{"formula": "BaIrRhP2", "sg": "#119", "case": "neutral antisite iridium on the rhodium sublattice, 25-atom cell, μi = μi(pure element)", "xc": "PET-MAD-S 1.6 (machine-learned potential)", "defect formation energy [eV]": 0.3}
{"formula": "MgCd2Sn2Se5", "sg": "R3m", "case": "(11-20) surface, 8.1 Å film", "xc": "DFT-PBEsol", "surface energy [J/m²]": 0.4}
{"formula": "FeCoGa", "sg": "I4mm", "case": "(100) surface, 4.3 Å film", "xc": "DFT-PBEsol", "surface energy [J/m²]": 2.4}
{"formula": "NbWSnS6", "case": "isolated sheet", "xc": "DFT-PBEsol", "work function [eV]": 5.8}
{"formula": "FeCoSi", "sg": "#189", "xc": "DFT-PBEsol", "bulk modulus [GPa]": 211}
{"formula": "Pd3In2S2", "sg": "#166", "case": "neutral interstitial oxygen, 28-atom cell, μi = μi(pure element)", "xc": "DFT-PBEsol", "defect formation energy [eV]": -0.3}
{"formula": "CsNaPH", "sg": "#156", "case": "phosphorus-site germanium, 11.1% Ge doping", "xc": "DFT-HSE06", "remark": "doubtful: the run may have ended in a false, metastable or unconverged electronic or spin state", "computed widest gap near the Fermi level [eV]": 0.702, "computed gap between filled and empty levels [eV]": 0.000}
{"formula": "Y3CBi(10-10) surface", "sg": "#194", "case": "11.7 Å thick", "xc": "SevenNet-l3i5 (machine-learned potential)", "surface energy [J/m²]": 0.3}
{"formula": "X2 phase yttrium orthosilicate", "case": "yttrium-site lead (6-fold site), 1-in-8 replacement", "xc": "MS0", "computed widest gap near the Fermi level [eV]": 3.716, "computed gap between filled and empty levels [eV]": 0.281, "experimental value": "undoped Y2SiO5 (C2/c): optical gap = 6.69 eV (8 K)"}
{"formula": "Ga4BNP4", "sg": "Cm", "xc": "OFR2", "hole mass (harmonic mean over directions) [m_e]": 0.238}
{"formula": "CdHg4As2I4", "sg": "P21", "case": "neutral As vacancy (site 1 of 2), 44-atom cell, from the pure elements", "xc": "DFT-HSE06", "remark": "doubtful: it includes the strain energy of another functional's geometry", "defect formation energy [eV]": 2.2}
{"formula": "Mg2ScPd", "sg": "F-43m", "xc": "PET-OMat-S (machine-learned potential)", "shear modulus (Hill average) [GPa]": 18.99, "Young's modulus (Hill average) [GPa]": 52.10, "elastic constant C11 [GPa]": 77.79, "elastic constant C12 [GPa]": 62.67, "elastic constant C44 [GPa]": 34.54, "Poisson's ratio (Hill average)": 0.372}
{"formula": "V2WFe4Ga", "sg": "#47", "xc": "DFT-PBEsol", "net moment [μB per atom]": 0.3}
{"formula": "Cs2NpBr6", "sg": "#225", "xc": "DFT-r2SCAN", "largest spin moment on one atom [μB]": 3.153}
{"formula": "Ti3TaCoAl5", "sg": "#99", "case": "neutral antisite cobalt on the titanium sublattice (site 3 of 3), calculated in a cell of 40 atoms", "xc": "DFT-PBEsol", "remark": "doubtful", "net spin moment of the cell [μB]": 2.52}
{"formula": "In2Ga4Te5Se", "case": "isolated sheet", "xc": "HSE12", "remark": "doubtful", "electron affinity [eV]": 3.3}
{"formula": "Y4BSe3", "sg": "#65", "xc": "HSEsol", "elastic Debye temperature [K]": 379.2}
{"formula": "Ag2ZnF5", "sg": "Cmcm", "case": "(110) surface, 8.0 Å film", "xc": "DFT-HSE06", "ionization potential [eV]": 7.5}
{"formula": "La3Co2Si2N3(100) surface", "sg": "#139", "case": "5.7 Å thick", "xc": "DFT-r2SCAN", "surface energy [J/m²]": 1.9}
{"formula": "ordered In0.25Ga0.25Al0.5P", "sg": "#38", "case": "neutral aluminum-site vacancy, calculated in a cell of 32 atoms", "xc": "DFT-HSE06", "computed widest gap near the Fermi level [eV]": 0.621, "computed gap between filled and empty levels [eV]": 0.621, "net spin moment of the cell [μB]": 1, "largest spin moment on one atom [μB]": 0.203}
{"formula": "MgCd5Te6(010) surface", "sg": "#8", "case": "20.6 Å thick", "xc": "r²SCAN+D3(BJ)-ATM", "electron affinity [eV]": 3.9}
{"formula": "ScFeZn4", "sg": "F-43m", "xc": "DFT-PBEsol", "lattice constant a [Å]": 6.953}
{"formula": "ordered MoS0.25Se1.25Te0.5", "sg": "#156", "case": "neutral molybdenum-site vacancy (site 3 of 4), 36-atom cell, μi = μi(pure element)", "xc": "r²SCAN+D3(BJ)", "defect formation energy [eV]": 5.6}
{"formula": "Ag4SnSe5", "sg": "I4/m", "case": "(001) surface, 8.2 Å film", "xc": "BEEF-vdW", "density of states within about 0.2 eV of the Fermi level [states/eV per atom]": 0.575}
{"formula": "TiTe2", "sg": "P63mc", "case": "sheet, 1 layer", "xc": "LDA (VWN)", "density of states within about 0.2 eV of the Fermi level [states/eV per atom]": 0.502}
{"formula": "ordered Hf0.5Zr2.5GaO", "sg": "#38", "xc": "DFT-PBEsol", "computed band gap [eV]": 0.0}
{"formula": "RuCoGa2", "sg": "Fm-3m", "xc": "DFT-HSE06", "density of states within about 0.2 eV of the Fermi level [states/eV per atom]": 0.230, "mean Fermi velocity [10⁵ m/s]": 9.340}
{"formula": "PtPd3Ni4Si8", "sg": "#6", "case": "nickel-site cobalt (10-fold site), 1-in-8 replacement", "xc": "DFT-r2SCAN", "density of states within about 0.4 eV of the Fermi level [states/eV per atom]": 0.260}
{"formula": "lead iron tantalate", "sg": "#87", "xc": "PET-OMat-S (machine-learned potential)", "remark": "not the ground state", "volume [Å³ per atom]": 13}
{"formula": "Ag14GaSn", "sg": "#38", "case": "neutral interstitial silver, calculated in a cell of 32 atoms", "xc": "DFT-HSE06", "density of states within about 0.4 eV of the Fermi level [states/eV per atom]": 0.212}
{"formula": "Zr3Rh2PdAl3", "sg": "#157", "case": "rhodium-site platinum, 1-in-6 replacement", "xc": "r²SCAN-L", "density of states within about 0.4 eV of the Fermi level [states/eV per atom]": 0.469}
{"formula": "SrRhZn", "sg": "#62", "xc": "DFT-r2SCAN", "computed band gap [eV]": 0.0}